DFT results

crystal  space group  system  expt.  theory  result
monoclinic Sn4PtS8Se2  Cm, #8  -  -  rVV10  atomic volume 24 Å³/atom
trigonal RbMoTeO6  P312, #149  -  -  PET-MAD-S 1.6 (machine-learned potential)  bulk elastic modulus 51 GPa
MgRhIn2  Cmcm  (001) surface, 12.6 Å film  -  HSEsol  work function Φ 3.9 eV
tetragonal potassium gold selenide (KAuSe2)  P4/mbm, #127  -  volume = 27.16 Å³/atom (diffraction)  DFT-r2SCAN  atomic volume 28 Å³/atom